Computed values

r²SCAN gives the nickel palladium telluride Ni2Pd6Te [I4/mmm] a formation enthalpy of -0.09 eV per atom. r²SCAN predicts that the magnesium vanadium oxide MgVO2 [R-3m] has a calculated smallest direct band-gap energy E_g,dir of 2.31 eV. r2SCANh predicts that Cs9In5Si7O26 [R3] has a calculated smallest direct band-gap energy E_g,dir of 1.74 eV, a density of 4.81 g/cm³ and an energy above the lowest-energy combination of other phases of 102 meV per atom. r²SCAN gives the Ni-Al-Sn compound Ni3AlSn [P63/mmc] a density of 7.73 g/cm³, an energy above the lowest-energy combination of other phases of 180 meV per atom, an energy of cohesion of 4.38 eV per atom and a total DOS at the Fermi energy of 0.62 per eV per atom. r²SCAN predicts that LaMnFeCrN4 [P21/c] has a formation enthalpy of -0.80 eV per atom. HSE06 predicts that chalcopyrite CdGeP2 [I-42d] has a calculated smallest direct band-gap energy E_g,dir of 1.67 eV and a calculated energy gap including spin-orbit interaction of 1.67 eV. In the lab, CdGeP2 (I-42d) shows a band gap of 1.72 eV. r²SCAN predicts that the strontium calcium oxide Sr4CaO5 [I4/m] has a modulus of rigidity of 63 GPa and a modulus of elasticity in tension of 155 GPa. r²SCAN gives NbGa3B2 [Pm] a formation enthalpy of -0.30 eV per atom.